Computed values

According to PET-MAD-S 1.6+D3(BJ) (machine-learned potential), orthorhombic ordered CsSnCl₁.₅Br₁.₅ (Pmm2, orthorhombic) has a ΔEf of -1.62 eV/atom.
According to rev-vdW-DF2, rhombohedral bismuth manganite (R3m, rhombohedral) has a cell volume per atom of 12.5 Å³/atom.
At the PBEsol level, YSc2Al2N5 (R3m) (-3% biaxial strain in the (0001) plane, other dimensions held) shows a nearest-neighbor distance averaged over all atoms of 2.133 Å, a shortest Sc–neighbor distance in the first coordination shell of 2.175 Å and a maximum distance from Sc to its first-shell neighbors of 2.180 Å.
At the WC level, monoclinic ordered In₀.₇₅Al₀.₂₅N (Pm, monoclinic) shows a calculated band gap of 0.32 eV.
According to SCAN, MoVSe4 (Pc) (remark: doubtful: it includes the strain energy of another functional's geometry) has a ΔEf of -0.37 eV/atom.
According to GW (G₀W₀@PBE), tetragonal PbTiO3 (P4mm) has a calculated lowest direct bandgap of 4.427 eV.
At the PBE level, tetragonal ordered MgSn₀.₅Si₀.₅N₂ (I4̄, tetragonal) (biaxially strained by +0.75% in the (100) plane) shows a cell volume per atom of 12.6 Å³/atom.
According to PBE, orthorhombic ordered W₀.₅Mo₀.₅ (Cmme, orthorhombic) (biaxially strained by -2% in the (010) plane) has a cell volume per atom of 15.6 Å³/atom.
According to LDA, a nanosheet of ordered Sn₀.₅Ge₀.₅Bi₂Te₄ (remark: doubtful) has an electron affinity (EA) of 5.05 eV.
Measurements on GaAl2N3 (alloy, P63mc) find a band gap of 4.87 eV (film, optical transmittance and reflectance). At the HSE06@PBE level, trigonal gallium aluminum nitride (GaAl₂N₃) (P3̄m1, trigonal) (biaxially strained by +2.4% in the (0001) plane) shows a calculated band gap of 2.87 eV.
At the r2SCAN level, a nanosheet of indium monoselenide (strained +2% along both in-plane axes) shows a lowest zone-center optical phonon frequency (negative if imaginary) of 67.43 cm^-1.
At the r2SCAN level, cubic Pd₃Ru intermetallic (Pm3̄m, cubic) shows a bulk modulus B0 of 221 GPa.